Computed values

We ran r2SCAN on GaAuSrN (space group P4/nmm) and found that its calculated density is 8.043 g/cm^3, its mean NN distance is 2.194 Å, its lattice parameter along the a axis is 3.973 Å, its lattice constant c is 9.632 Å and its average of the 8 shortest interatomic distances from the Au site is 2.725 Å.

We ran r2SCAN on ScLiSSe (space group R3m) and found that its calculated density is 3.181 g/cm^3, its mean NN distance is 2.479 Å, its lattice parameter along the a axis is 3.813 Å, its lattice constant c is 20.27 Å and its average of the 4 shortest interatomic distances from the Li site is 2.553 Å.

When Ru₄MoTi₃ (space group P4/mmm) is calculated with r2SCAN, the calculated density is 9.243 g/cm^3, the mean NN distance is 2.640 Å, the lattice parameter along the a axis is 3.038 Å, the lattice constant c is 12.53 Å and the average of the 8 shortest interatomic distances from the Mo site is 2.736 Å.

When ZnAu₂Pt (space group P4/mmm) is calculated with r2SCAN, the calculated density is 17.10 g/cm^3, the mean NN distance is 2.802 Å, the lattice parameter along the a axis is 3.962 Å, the lattice constant c is 4.049 Å and the average of the 12 shortest interatomic distances from the Pt site is 2.822 Å.

We ran r2SCAN+D3(BJ) on ordered NbSe₁.₇₅S₀.₂₅ (space group P3m1) and found that its calculated density is 6.119 g/cm^3, its mean NN distance is 2.555 Å, its lattice parameter along the a axis is 6.940 Å, its lattice constant c is 6.224 Å, its mean separation ⟨d⟩ between selenium and its 3 closest neighbors is 2.600 Å and its mean separation ⟨d⟩ between sulfur and its 3 closest neighbors is 2.468 Å.

We ran HSE06 on scheelite-type yttrium orthovanadate (space group I4₁/a) and found that its calculated density is 4.799 g/cm^3, its mean NN distance is 1.819 Å, its lattice parameter along the a axis is 5.018 Å, its lattice constant c is 11.20 Å and its mean separation ⟨d⟩ between vanadium and its 4 closest neighbors is 1.712 Å. In experiments on it, a = 5.04, c = 11.24 Å (powder, X-ray diffraction). In experiments on YVO4 (wakefieldite, I41/amd), the density is 4.21 g/cm³ (synthetic).

When SnZnCu₂Se₂S₂ (space group Cmm2) is calculated with r2SCAN, the calculated density is 5.173 g/cm^3, the mean NN distance is 2.353 Å, the lattice parameter along the a axis is 7.795 Å, the lattice parameter b is 7.880 Å, the lattice constant c is 5.573 Å and the mean separation ⟨d⟩ between sulfur and its 4 closest neighbors is 2.350 Å.

When InTlBa₂Br₅Cl (space group P1) is calculated with r2SCAN, the calculated density is 4.072 g/cm^3, the mean NN distance is 3.167 Å, the lattice parameter along the a axis is 8.311 Å, the lattice parameter b is 8.333 Å, the lattice constant c is 8.356 Å and the average of the 6 shortest interatomic distances from the Ba site is 3.199 Å.

When TlNaO₂ (space group R3m) is calculated with r2SCAN, the calculated density is 7.785 g/cm^3, the mean NN distance is 2.339 Å, the lattice parameter along the a axis is 3.335 Å, the lattice constant c is 17.23 Å and the average of the 6 shortest interatomic distances from the Na site is 2.506 Å.

We ran r2SCAN on SnIrMn₂ (space group F4̄3m) (remark: not the ground state) and found that its calculated density is 10.86 g/cm^3, its mean NN distance is 2.754 Å, its lattice parameter along the a axis is 6.361 Å and its average of the 8 shortest interatomic distances from the Ir site is 2.754 Å.

When Ga₃In₂P₃Te₃ (space group Pmm2) is calculated with r2SCAN, the calculated density is 5.128 g/cm^3, the mean NN distance is 2.494 Å, the lattice parameter along the a axis is 4.062 Å, the lattice parameter b is 12.75 Å, the lattice constant c is 5.719 Å and the mean separation ⟨d⟩ between tellurium and its 2 closest neighbors is 2.726 Å.

We ran r2SCAN on Pb6GeSn5 (space group P3m1) and found that its calculated density is 7.062 g/cm^3, its mean NN distance is 2.870 Å, its lattice parameter along the a axis is 4.706 Å, its lattice constant c is 23.41 Å and its average of the 4 shortest interatomic distances from the Pb site is 2.928 Å.